Computed values

With HSE, we obtain for ordered HgS$_{0.25}$Se$_{0.25}$Te$_{0.5}$ (Amm2) a calculated electronic band gap of 0.00 eV.

Calculations on rhombohedral Ca$_{2}$PtSe (R$\bar{3}$m) with vdW-DF-cx yield a calculated electronic band gap of 0.83 eV.

Calculations on SiSe2 (P21/c) with DSH yield a calculated electronic band gap of 3.97 eV. Measurements on SiSe2 (phase not stated) find a band gap of 2.4 eV.

With GGA-PBEsol, we obtain for Sc2CoIn (P4/mmm) a calculated electronic band gap of 0.00 eV.

With HSE, we obtain for orthorhombic LaTaN$_{2}$O (Ima2) a calculated electronic band gap of 1.88 eV. As measured, LaTaN2O (perovskite) has an optical gap of 2.0 eV (powder, from absorption onset wavelength, diffuse reflectance).

Calculations on Cu3Au-type MnNi$_{3}$ (-1.6% biaxial strain in the (001) plane) with r2SCAN+SOC yield a calculated electronic band gap of 0.00 eV. Experimentally, unstrained MnNi3 (ordered fcc, Pm-3m) has a band gap of 0 eV (metallic, no gap).

With GGA-PBEsol, we obtain for monoclinic NaHTe (P2$_{1}$/m) a calculated electronic band gap of 1.85 eV.

With rVV10, we obtain for trigonal ordered SnS$_{0.5}$Se$_{1.5}$ (P$\bar{3}$m1) (on the lattice of Pt2SSe3) a calculated electronic band gap of 0.00 eV.

With r2SCANh, we obtain for NaIn2I2Cl (C2/c) a calculated electronic band gap of 2.20 eV.

With optB86b-vdW+SOC, we obtain for ZrIrCoAl (F-43m) a calculated electronic band gap of 0.00 eV.

Calculations on chalcopyrite CuBS$_{2}$ (+0.5% uniaxial strain along [110]) with HISS yield a calculated electronic band gap of 3.21 eV. Experimentally, CuBS2 (I-42d) has an optical gap of 3.61 eV (at an unstated temperature, by diffuse reflectance, on a powder).

Calculations on orthorhombic MgB$_{2}$C$_{2}$ (Pnnm) with HSE yield a calculated electronic band gap of 2.26 eV.

Calculations on Hf2N2S (P-3m1) (at 8 GPa) with r²SCAN yield a calculated electronic band gap of 1.20 eV.

With WC, we obtain for orthorhombic Ir$_{5}$Pt (Cmmm) a calculated electronic band gap of 0.00 eV.

Calculations on hexagonal titanium arsenide (P$\bar{6}$m2) with HSE12s yield a calculated electronic band gap of 0.00 eV. Measurements on TiAs (P63/mmc) find a band gap of 0 eV (metallic, no gap).

With GGA-PBEsol, we obtain for orthorhombic BaPb$_{3}$Se$_{4}$ (Cmmm) (on the lattice of BaPb3S4) a calculated electronic band gap of 0.41 eV.

With HSE, we obtain for NaBiSe2 (R-3m) (on the lattice of NaErSe2) a calculated electronic band gap of 1.74 eV.

With SOGGA, we obtain for tetragonal EuAgSeF (P4/nmm) (+3% uniaxial strain along [110]) a calculated electronic band gap of 0.00 eV. As measured, unstrained EuAgSeF (P4/nmm) has a band gap of 2.11 eV (powder, diffuse reflectance spectroscopy).

With r2SCAN+rVV10+SOC, we obtain for tetragonal Mg$_{3}$IrAu$_{2}$ (P4/mmm) a calculated electronic band gap of 0.00 eV.

With rSCAN, we obtain for NbRuAs (F-43m) a calculated electronic band gap of 0.54 eV.

With HSE, we obtain for orthorhombic Mg$_{5}$CdS$_{3}$Se$_{3}$ (Pmm2) a calculated electronic band gap of 2.00 eV.

Calculations on cubic lutetium hexaboride (Pm$\bar{3}$m) with rev-vdW-DF2 yield a calculated electronic band gap of 0.00 eV.

Calculations on Ge2Sn5Si (Cmm2) with MS2 yield a calculated electronic band gap of 0.00 eV.

Calculations on tetragonal Zr$_{2}$Ti$_{2}$PbGa (I4mm) with WC yield a calculated electronic band gap of 0.00 eV.